When a two-dimensional structure of P-aurous bromide (4 layers) is calculated with r2SCAN+D3(BJ) (remark: doubtful), the hole eff. mass (directional harmonic avg.) is 0.491 m0.
When bulk Zr0.5Ti0.5O2 (alloy, Pbcn) is measured, the band gap is 3.65 eV (diffuse reflectance at room temperature). We ran r²SCAN on a (1 0 0)-oriented surface of ordered Zr0.5Ti0.5O2 [Pmn21, no. 31] (3.9 Å film) and found that its theoretical Eg (direct) is 4.709 eV.
When W2Re2S7Se [Pm] is calculated with PBE+D3(BJ), the average volume per atom is 18 Å^3/atom.
When a two-dimensional structure of LaCeTe6 [Amm2, no. 38] (2 layers) is calculated with PBE+D3(BJ), the total magnetic moment per atom is 0.1 Bohr magnetons per atom.
When a neutral V_Sb center in ordered AlAs0.5Sb0.5 [P-4m2, no. 115] (32-atom cell, from the pure elements) is calculated with DFT-LDA (remark: doubtful: it includes the strain energy of another functional's geometry), the E_form is 3.4 eV.
We ran GGA-PBEsol on a neutral V_Si center (10-fold site) in TaTiSi4 [F222, no. 22] (36-atom cell, from the pure elements) and found that its E_form is 2.5 eV.
We ran GGA-PBEsol on a (1 0 0)-oriented surface of ThHfSi2O8 [I-4m2, no. 119] (6.9 Å film) and found that its E_vac − E_VBM is 7.1 eV.
In the lab, bulk ZrN (NaCl type, Fm-3m) shows a band gap of 0 eV (a metal, no gap). We ran GGA-PBEsol on a (1 1 0)-oriented surface of rock-salt zirconium(III) nitride [Fm-3m, no. 225] (14.5 Å film) and found that its theoretical band gap Eg is 0.0 eV.